We ran DFT (r2SCAN) on TaMnO2F4 [P4/mmm] (2 + 2 superlattice) (remark: not the ground state) and found that its crystallographic density Dx is 4.811 g/cm³, its average nearest-neighbor distance is 1.895 Å, its cell parameter a is 3.984 Å, its unit-cell parameter c is 14.96 Å, its Ta–neighbour distance averaged over the 6 closest atoms is 1.956 Å and its Mn–neighbour distance averaged over the 6 closest atoms is 1.953 Å.

When SrCuP [P6̄m2] is calculated with DFT (r2SCAN), the volume is 20.8 A^3/atom.

We ran DFT (r2SCAN) on ordered Mo₀.₅W₀.₅ [P4/nmm] (2 + 2 superlattice) and found that its volume is 15.8 A^3/atom.

We ran QSGW on La₂Se₃ [P2₁/m] and found that its median of the optical transition energies is 5.809 eV.

When Ti₂AgAu [Pmm2] (3 + 3 superlattice) is calculated with HISS, the average DOS within approximately ±0.4 eV of the Fermi level is 0.423 states/eV per atom, the spin polarisation of the electronic states near the Fermi level is -8.45 % and the maximum spin magnetic moment on a single atom is 1.530 Bohr magnetons.

When CuAl₂Ru₂ [P4/m] (1 + 1 superlattice) is calculated with PET-OMAD-S (machine-learned potential), the volume is 13.0 A^3/atom.

We ran HSE06+D3(BJ) on NbSeS [C2/m] and found that its average DOS within approximately ±0.4 eV of the Fermi level is 0.406 states/eV per atom.

We ran hybrid DFT (HSE06) on ordered Na₀.₅Li₀.₅TaO₃ [R3] (2 + 2 superlattice) and found that its formation energy is -2.75 eV per atom.

Experiment gives Sn (I41/amd) a volume of 27.05 Å³/atom (diffraction). We ran hybrid DFT (HSE06) on hcp Sn and found that its volume is 26.9 A^3/atom.

We ran hybrid DFT (HSE06) on ordered Al₀.₅Ga₀.₅N [R3m] (2 + 2 superlattice) and found that its volume is 10.9 A^3/atom.

We ran PET-OMat-S (machine-learned potential) on ordered Ba₀.₅Ca₀.₅Mg₂Sb₂ [Cmme] (2 + 2 superlattice) and found that its formation energy is -0.62 eV per atom.

When Hf₂Ni₈AgHg [P4̄m2] (1 + 1 superlattice) is calculated with SCAN, the average DOS within approximately ±0.4 eV of the Fermi level is 0.674 states/eV per atom.

We ran DFT-PBEsol on VPd₂Pt₂ [P4/m] (1 + 1 superlattice) and found that its average DOS within approximately ±0.4 eV of the Fermi level is 1.119 states/eV per atom.

We ran DFT-PBEsol on InSb [P4/nmm] and found that its average DOS within approximately ±0.4 eV of the Fermi level is 0.353 states/eV per atom.

When MnPtS4 [C2/m] is calculated with r2SCAN+rVV10, the magnetic moment per atom is 0.50 Bohr magnetons per atom.

We ran PBEsol+DMFT on Sr₂MnZnO₂Se₂ [P3m1] and found that its maximum long-time d-shell magnetic moment in the paramagnetic phase is 4.785 Bohr magnetons and its largest instantaneous d-shell magnetic moment is 4.808 Bohr magnetons.